Calculated properties

zinc scandium oxide (ZnSc$_{2}$O$_{4}$) [Fd$\bar{3}$m] | r²SCANh, of the electrons alone, at long wavelengths | optical anisotropy Δn: 0.000 | RI: 1.981
tetragonal copper(II) chromite [I4$_{1}$/amd] | HSE06, on the structure from r²SCAN+U, of the electrons alone, at long wavelengths | optical anisotropy Δn: 0.065 | RI: 2.316
copper cadmium gallium telluride (CuCd$_{2}$GaTe$_{4}$) [I$\bar{4}$] | HSEsol, of the electrons alone, at long wavelengths | optical anisotropy Δn: 0.007 | RI: 2.897
Ba3Hf2O7 [I4/mmm] | r²SCAN, of the electrons alone, at long wavelengths | optical anisotropy Δn: 0.012 | RI: 2.040
barium hafnium oxide (Ba$_{4}$Hf$_{3}$O$_{10}$) [I4/mmm] | r²SCAN, of the electrons alone, at long wavelengths | optical anisotropy Δn: 0.008 | RI: 2.051
hexagonal K3HoSi2O7 [P6_3/mcm, no. 193] | PBE0, of the electrons alone, at long wavelengths | optical anisotropy Δn: 0.002 | RI: 1.599
LaSiBO$_{5}$ [P3$_{1}$] | r²SCANh, of the electrons alone, at long wavelengths | optical anisotropy Δn: 0.015 | RI: 1.779
zinc beryllium oxide (ZnBeO$_{2}$) [Pna2$_{1}$] | HSEsol, of the electrons alone, at long wavelengths | optical anisotropy Δn: 0.028 | RI: 1.842
ordered Na$_{0.5}$Li$_{0.5}$O [P6$_{3}$/mmc] | r²SCANh, of the electrons alone, at long wavelengths | optical anisotropy Δn: 0.142 | RI: 1.556
lithium tellurate [P4$_{1}$22] | r²SCANh, of the electrons alone, at long wavelengths | optical anisotropy Δn: 0.028 | RI: 1.745
manganese vanadium oxide (Mn$_{2}$VO$_{5}$) [C2/c] | PBEsol+U, on the structure from r²SCAN+U, of the electrons alone, at long wavelengths | optical anisotropy Δn: 0.344 | RI: 2.589
In2Ti2O7 [Fd-3m] | r²SCANh, of the electrons alone, at long wavelengths | optical anisotropy Δn: 0.000 | RI: 2.360
anatase-type zirconium dioxide [I4$_{1}$/amd] | r²SCANh, of the electrons alone, at long wavelengths | optical anisotropy Δn: 0.024 | RI: 1.974; vs experiment: ZrO2 (baddeleyite, P21/c): size of the birefringence = 0.07 (greatest minus least index); ZrO2 (phase not stated): refractive index = 2.2 (mean index)
Ba8In8O19 [Cm] | HSE06, of the electrons alone, at long wavelengths | optical anisotropy Δn: 0.047 | RI: 2.022
Na$_{2}$Zn$_{2}$Si$_{2}$O$_{7}$ [Ama2] | r²SCANh, of the electrons alone, at long wavelengths | optical anisotropy Δn: 0.022 | RI: 1.621
Al$_{2}$Ge$_{2}$O$_{7}$ [C2/c] | r²SCAN0, of the electrons alone, at long wavelengths | optical anisotropy Δn: 0.019 | RI: 1.665
NbO(AsO$_{4}$) [Cc] | r²SCAN, of the electrons alone, at long wavelengths | optical anisotropy Δn: 0.127 | RI: 1.963
Cs2TiO3 [Cmcm] | HSE06, of the electrons alone, at long wavelengths | optical anisotropy Δn: 0.101 | RI: 1.828
Na2LiInP2 [Ibam] | HSE06, of the electrons alone, at long wavelengths | optical anisotropy Δn: 0.402 | RI: 2.624
NaCaP [P-62m] | r²SCAN0, of the electrons alone, at long wavelengths | optical anisotropy Δn: 0.020 | RI: 2.501
LiScSi2O6 [C2/c] | HSE06, of the electrons alone, at long wavelengths | optical anisotropy Δn: 0.011 | RI: 1.687; vs experiment: refractive index = 1.702 (at 589 nm, least principal value, optical measurement)
gadolinium titanium oxide (Gd$_{2}$TiO$_{5}$) [Pnma] | HSE06, on the structure from r²SCAN, of the electrons alone, at long wavelengths | optical anisotropy Δn: 0.021 | RI: 1.988
Sr$_{2}$SiS$_{4}$ [P2$_{1}$/m] | r²SCANh, of the electrons alone, at long wavelengths | optical anisotropy Δn: 0.010 | RI: 2.059
chalcopyrite BeSnAs$_{2}$ | r²SCAN, of the electrons alone, at long wavelengths | optical anisotropy Δn: 0.114 | RI: 3.385
mercurous tungstate [C2/c] | r²SCANh, of the electrons alone, at long wavelengths | optical anisotropy Δn: 0.463 | RI: 2.300
copper manganese vanadium oxide (CuMnVO$_{4}$) [Cmcm] | HSE06, on the structure from r²SCAN+U, of the electrons alone, at long wavelengths | optical anisotropy Δn: 0.243 | RI: 2.247
MgAl2O4 spinel [Fd-3m] | r²SCAN, of the electrons alone, at long wavelengths | optical anisotropy Δn: 0.000 | RI: 1.704; vs experiment: refractive index = 1.719 (spinel, at 589 nm, natural mineral)
LuInO3 [P63cm] | r²SCANh, of the electrons alone, at long wavelengths | optical anisotropy Δn: 0.032 | RI: 1.982
ZnGaPS [R3m] | r²SCANh, of the electrons alone, at long wavelengths | optical anisotropy Δn: 0.059 | RI: 2.628
Na2CoGeO4 [Pc] | HSE06, on the structure from r²SCAN+U, of the electrons alone, at long wavelengths | optical anisotropy Δn: 0.024 | RI: 1.677
MgCrVO4 [Imma] | HSE06, on the structure from r²SCAN+U, of the electrons alone, at long wavelengths | optical anisotropy Δn: 0.063 | RI: 2.014
Mg$_{2}$GaPN$_{4}$ [Pmn2$_{1}$] | r²SCAN, of the electrons alone, at long wavelengths | optical anisotropy Δn: 0.122 | RI: 2.088